First-principles data

antiperovskite La3InN [Pm-3m, no. 221], +3% biaxial strain in the (001) plane by AM05 → average volume per atom 27.7 Å^3/atom [measured: unstrained La3InN (Pm-3m): volume = 26.96 Å³/atom (diffraction)]
BaAuCu2 [R-3m, no. 166] by DFT-PBEsol → average volume per atom 22.3 Å^3/atom
C6H2F4 [P21/c] by r2SCAN+D3(BJ) → average volume per atom 10.9 Å^3/atom [measured: volume = 11.81 Å³/atom (173 K, diffraction)]
RbKAg2Cl6 [P-1, no. 2], at 4 GPa by DFT (r2SCAN) → average volume per atom 23.9 Å^3/atom
Sr3Cu2Fe2O5S2 [I4/mmm, no. 139], -1% biaxial strain in the (001) plane by SevenNet-l3i5 (machine-learned potential) → average volume per atom 14.7 Å^3/atom
PdAl2 [Fm-3m, no. 225], at 16 GPa by MS-B86bl → average volume per atom 15.5 Å^3/atom
C11H17NO3 [P1], at 2 GPa by HSE06+D3(BJ) → average volume per atom 7.5 Å^3/atom [measured: C11H17NO3 (P1) at ambient pressure: volume = 8.79 Å³/atom (150 K, diffraction)]
Zr2Ir3CuSi4 [P-4m2, no. 115], +1% biaxial strain in the (001) plane by DFT-PBEsol → average volume per atom 15.4 Å^3/atom
BaBiAsO6 [P312] by SevenNet-0 (machine-learned potential) → average volume per atom 16.1 Å^3/atom
InBiSb2O8 [I-4, no. 82] by GAM → average volume per atom 13.4 Å^3/atom
HfAu5Zn4 [P4/mmm, no. 123], +1% biaxial strain in the (001) plane by DFT-PBEsol → average volume per atom 16.1 Å^3/atom
Au2Sb3 [P6_3/mmc, no. 194] by HISS → average volume per atom 24.8 Å^3/atom